NaSbTe2 in Amm2 (P1 order with 50% unlike pairs) was studied in HSE06, where its computed band gap equals 0.94 eV. Measurements on NaSbTe2 (alloy, Fm-3m) find a band gap of 0.47 eV.